Computed values

Compound, Symmetry, Theory, Remark, Atomic volume [Å³ per atom], measured
La4CoNi3O10, P-1, r2SCAN, -, 12.7, -
V2O5, C2/m, HSE06+D3, -, 13.1, volume = 12.42 Å³/atom (diffraction)
Ti2Pt3Zn, C2/m, PBEsol, -, 14.6, -
PtZn7Ag, Fmm2, HSE06, -, 14.9, -
Cr6Rh5Pt, Immm, PBEsol, doubtful, 12.6, -
HfSb2, P4/nmm, PET-MAD-S 1.6 (machine-learned potential), -, 24.2, HfSb2 (Pnnm): volume = 24.00 Å³/atom (diffraction)
Ni2Pt2Ag5, Immm, PBEsol, -, 14.9, -
Ag2HgSiS4, Pmn21, HSE06, -, 22.6, -
TiWCo5RuAl4, Pmmm, PBEsol, -, 12.3, -
BaSrTl2I6, R3, SevenNet-l3i5 (machine-learned potential), -, 51.3, -
Ta4VC4, I4/m, r2SCAN, -, 11.8, -
Ag3Zn3Ga2, C2/m, PBEsol, -, 15.8, -
BaCuCrTe3, P2_1/m, r2SCAN, -, 28.8, -
K2OsO2F4, C2/m, LDA, -, 13.3, -
La8P4S3, C2/m, HSEsol, -, 27.4, -
Ir3Cu2, R-3m, r2SCAN, -, 13.3, -